Within PET-OMAD-S (machine-learned potential), TaV3Pd4 (#2) is found to have a Debye temperature from elastic constants of 301.2 K. Within r2SCAN+D3(BJ), C26H26Br2N2Te3 (#2) is found to have a bulk modulus of 11 GPa. Na2LaSbTe3S (#6) was studied in r2SCAN, where its volume per atom equals 31.5 Å^3/atom. Within mBEEF, a two-dimensional (2D) nanosheet of C3NH5Cl (remark: doubtful) is found to have a directional harmonic mean hole mass ⟨1/m_h*⟩⁻¹ of 2.885 m_0. Within HSE06, Cs2CrF5 (#123) (remark: doubtful: it includes the strain energy of another functional's geometry) is found to have a ΔH_f of -3.04 eV atom⁻¹. AlGa3Te3Se (#8) was studied in SOGGA11, where its directional harmonic mean hole mass ⟨1/m_h*⟩⁻¹ equals 0.509 m_0. KTaO2 (#194) was studied in HSE06, where its computed smallest valence-to-conduction band gap at the same k-point equals 1.950 eV. ZnHg2SSe2 (#156) was studied in MS-PBEl, where its ΔH_f equals -0.06 eV atom⁻¹. Ga5Al3N6As2 (#8) was studied in PBEsol, where its ΔH_f equals -0.55 eV atom⁻¹. CrFe3 (P63/mmc) was studied in v2-sregTM (remark: doubtful), where its net magnetic moment μ equals 0.30 μB per atom. BF2 (#225) was studied in LDA (remark: doubtful: it includes the strain energy of another functional's geometry), where its ΔE (vs. P21/c phase) equals 1981 meV per atom. Zr4RuAlC2 (P-6m2) (at 8 GPa) was studied in vdW-DF2, where its computed E_g equals 0.00 eV. Na2Cu3O4 (#71) was studied in LDA, where its volume per atom equals 10.5 Å^3/atom. Ga4NP2Sb (#25) was studied in PET-MAD-S 1.6 (machine-learned potential), where its G_H equals 41.18 GPa, its Hill Young's modulus E_H equals 106.2 GPa, its Poisson's ratio (Voigt–Reuss–Hill average) equals 0.289, its hardness (Vickers, empirical estimate) equals 6.219 GPa, its longitudinal sound speed in the polycrystalline material equals 5.231 km s⁻¹ and its isotropic aggregate V_S equals 2.849 km s⁻¹. Within PBE0, LaTaN2O (#69) ((001) in-plane biaxial strain of -0.75%) is found to have a computed E_g of 2.34 eV. Experiment gives unstrained LaTaN2O (monoclinic perovskite, C2/m) a band gap of 1.95 eV (powder, UV-vis diffuse reflectance). Nb5CoZn4 (#123) was studied in PET-OMat-S (machine-learned potential), where its frequency of the lowest Γ-point optical mode (negative values denote imaginary frequencies) equals 57.32 cm⁻¹.